Q: What does PBEsol give for orthorhombic GaAl₃As₄ (gallium aluminum arsenide) (space group Amm2, orthorhombic) (-1.5% strain applied along the [100] axis) (remark: without LO-TO splitting)?
A: The top optical phonon is 381 cm-1.

Q: What does PBEsol give for B2 RuSc (P = 4 GPa) (remark: without LO-TO splitting)?
A: The top optical phonon is 230 cm-1.

Task: estimate the LDA result for tetragonal In₂NSb (space group P4̄m2, tetragonal) (remark: without LO-TO splitting).
Answer: top optical phonon 453 cm-1

Q: What does PBE give for tetragonal Ca-Ag compound Ca₃Ag₂ (space group P4/mbm, tetragonal) (remark: without LO-TO splitting)?
A: The top optical phonon is 179 cm-1.

As measured, SrTiO3 (cubic perovskite, Pm-3m) has a highest zone-centre phonon of 546 cm⁻¹ (earlier experimental reports).
Task: estimate the PBEsol result for orthorhombic strontium titanium oxide (space group Imma, orthorhombic) (remark: without LO-TO splitting).
Answer: top optical phonon 820 cm-1

Task: estimate the PBE result for tetragonal SrAl₂TiO₆ (strontium aluminum titanium oxide) (space group P4/mmm, tetragonal) (remark: without LO-TO splitting).
Answer: top optical phonon 868 cm-1

Task: estimate the PBE result for orthorhombic MgZnO₂ (magnesium zinc oxide) (space group Pmn2₁, orthorhombic) ((001)-plane biaxial strain: -0.8%) (remark: without LO-TO splitting).
Answer: top optical phonon 539 cm-1

Task: estimate the PBEsol result for O3-NaRhO2 (space group R-3m) (+1.5% biaxial strain in the (0001) plane) (remark: without LO-TO splitting).
Answer: top optical phonon 501 cm-1